Computed values

Crystal, Symmetry, Case, Method, Remark, Result, expt.
HfSiO4, I41/amd, -1.5% biaxial strain in the (001) plane, r2SCAN meta-GGA, without LO-TO splitting, highest zone-center phonon frequency 1048 cm-1, "unstrained HfSiO4 (I41/amd): highest zone-centre phonon = 1022 cm⁻¹ (powder, Raman spectroscopy)"
Sr-Co-Ga compound SrCo2Ga2, "I4/mmm, tetragonal", -, SevenNet-0 (machine-learned potential), -, elastic constant C44 22.91 GPa; Poisson's ratio (Hill average) 0.357; longitudinal speed of sound in a polycrystal 4.102 km/s; transverse speed of sound in a polycrystal 1.933 km/s; elastic Debye temperature 247.2 K, -
Ti-Ru-Zn compound Ti2RuZn, "P4/mmm, tetragonal", under uniaxial strain of +2% in the [001] direction, HSE06 hybrid DFT, -, "density of states within about 0.2 eV of the Fermi level 0.258 states/eV per atom; mean Fermi velocity 3.402 10⁵ m/s; energy relative to the unstrained cell 2.621 meV/atom; uniaxial stress, positive in tension 2.798 GPa", -
CdMgSSe, "P3m1, trigonal", "-1.5% (0001) biaxial strain, out-of-plane dimension fixed", TASK, -, theoretical band gap 3.1 eV, -